First-principles data

compound, space group, case, theory, remark, result, measured
Al3BNP3, Cm, at 4 GPa, HSE06 hybrid DFT, -, V/N 15.0 Å^3/atom, -
B2 VRu, Pm-3m, -2% biaxial strain in the (111) plane, rSCAN, -, density of states within about 0.2 eV of the Fermi energy 1.513 states/eV per atom; average Fermi velocity 3.224 10⁵ m/s; strain energy 14.00 meV atom⁻¹; ⟨σ_∥⟩ (tension positive) -8.544 GPa, -
Be4CdS2Se3, Imm2, -, r2SCAN meta-GGA, -, calculated VBM–CBM gap 2.69 eV, -
HgCuInSiS4, I-4, -, GGA-PBEsol, -, density of states within about 0.2 eV of the Fermi energy 0.532 states/eV per atom, -
Ni2Ga2Sn, P-3m1, -1.5% biaxial strain in the (0001) plane, HSE06 hybrid DFT, -, calculated VBM–CBM gap 0.00 eV, -
Li3PO4, P-43m, -, GGA-PBEsol, -, calculated VBM–CBM gap 5.33 eV, "Li3PO4 (Pnma): optical gap = 8.37 eV (single crystal, 78 K, optical absorption edge at K = 100 cm-1)"
HfNiGe2, P4/nmm, -, PET-OMat-S (machine-learned potential), -, ΔE_f -0.52 eV atom⁻¹, -
ZnNbTa, P4/nmm, -, PET-MAD-S 1.6 (machine-learned potential), doubtful: the cell is unstable against strain in DFT, isotropic shear modulus μ (Hill approximation) 22.63 GPa; polycrystalline Young's modulus (Hill) 64.04 GPa; elastic stiffness coefficient c11 146.1 GPa; elastic stiffness coefficient c12 125.4 GPa; elastic stiffness coefficient c13 97.98 GPa; elastic stiffness coefficient c33 197.8 GPa, -
HgCdZn2S3Se, Amm2, -, MACE-MPA-0 (machine-learned potential), -, compression modulus 55 GPa, -
Tl3Y2LaS3TeSe2, Cm, -, HSE06 hybrid DFT, -, calculated VBM–CBM gap 2.09 eV, -
CdSe, P2_1/m, at 1.5 GPa, r2SCAN meta-GGA, -, lowest zone-center optical phonon frequency (negative if imaginary) 30.25 cm-1, -
Ti2Ni, I4/mmm, +2.4% biaxial strain in the (001) plane, HISS, -, V/N 14.5 Å^3/atom, unstrained Ti2Ni (Fd-3m): volume = 15.11 Å³/atom (diffraction)
SrBa2O3, Cmcm, at 4.5 GPa, r2SCAN meta-GGA, -, d_max from O to its first coordination shell 2.754 Å; (V − V_0)/V_0 -5.065 %, -
AlZnTa4N2, P-6m2, -, GGA-PBEsol, -, elastic stiffness coefficient c33 331.1 GPa; elastic stiffness coefficient c44 128.9 GPa; VRH Poisson's ratio 0.319; v_L (polycrystal) 5.162 km/s; S-wave velocity of the polycrystalline material 2.664 km/s; Debye temperature (elastic) 372.4 K, -
SiGe9, Cm, -, HSE06 hybrid DFT, doubtful, electron effective mass m* 0.13 m0, -
PbZnGeO4, Pmc2_1, -, GGA-PBEsol, -, lowest zone-center optical phonon frequency (negative if imaginary) 54.00 cm-1, -